Task: estimate the SevenNet-l3i5 (machine-learned potential) result for α-caesium lead triiodide.
Answer: formation energy -1.12 eV atom⁻¹
Measurements on CsPbI3 (Pnma) find a formation enthalpy of -538.9 kJ/mol, or -1.117 eV/atom (solution calorimetry in DMSO).

Task: estimate the r2SCAN result for ordered Hf₀.₂₅Zr₀.₂₅Ti₀.₅O₂ (Pmmm) (under biaxial strain of +1% in the (001) plane).
Answer: volume 11.8 Å^3/atom

Q: What does revTPSS give for BeBi₃PS₄ (P4̄3m)?
A: The volume is 24.4 Å^3/atom.

Task: estimate the PBEsol result for ordered Cd₀.₅Zn₀.₅S (R3m).
Answer: hole eff. mass (directional harmonic avg.) 0.331 m_e

Task: estimate the vdW-DF-cx result for ordered In₀.₅Ga₀.₅Se (P6̄m2).
Answer: frequency of the lowest Γ-point optical mode (negative values denote imaginary frequencies) -25.79 1/cm

Q: What does LDA give for indium mononitride (remark: without LO-TO splitting)?
A: The maximum zone-center phonon frequency (no LO-TO splitting) is 577 1/cm.
Experiment gives InN (F-43m) a highest zone-centre phonon of 457 cm⁻¹ (film, Raman scattering).

Task: estimate the r2SCAN result for TaW (Cmmm).
Answer: mean density of states in a window of roughly ±0.2 eV centred on E_F 0.751 states/eV per atom and mean Fermi velocity ⟨v_F⟩ 6.355 10⁵ m/s

Task: estimate the PBEsol result for CaLa2SnO6 (R-3) (at 3 GPa).
Answer: ε_s 29.8

Task: estimate the HSE06 result for a sheet of Sc2SeTe2 (+2.4% uniaxial strain in its plane, at right angles to a shortest lattice vector).
Answer: ionization energy 5.70 eV

Task: estimate the SCAN result for ordered SnReS₃.₅Se₀.₅ (P3m1) (remark: doubtful: it includes the strain energy of another functional's geometry).
Answer: formation energy -0.13 eV atom⁻¹

Task: estimate the PET-OMat-S (machine-learned potential) result for lanthanum orthotantalate (P2/c) (ε_[001] = -0.5%, uniaxial).
Answer: volume 14.0 Å^3/atom
In the lab, unstrained LaTaO4 (Cmc21) shows a volume of 13.72 Å³/atom (diffraction).

Q: What does PBE give for L12 PtNi₃ (Pm3̄m) (under 8 GPa pressure)?
A: The mean density of states in a window of roughly ±0.2 eV centred on E_F is 1.542 states/eV per atom, the spin polarization near the Fermi level is -66.57 % and the maximum site-projected spin moment is 0.708 Bohr magnetons.